Calculated properties

compound  space group  case  method  remark  ω_max(Γ) [cm⁻¹]  expt.
HfGe2  Cmcm  +1% uniaxial strain along [001]  r2SCAN  without LO-TO splitting  233  -
CuGaO2  I-42d  -  PBEsol  without LO-TO splitting  644  CuGaO2 (rhombohedral delafossite, R-3m): highest zone-centre phonon 729 cm⁻¹ (Raman spectroscopy)
VTaC2  Pmmn  -  r2SCAN  without LO-TO splitting  681  -
In2GaAlSe4  C2  +4.5% biaxial strain in the (001) plane  PBEsol  without LO-TO splitting  351  -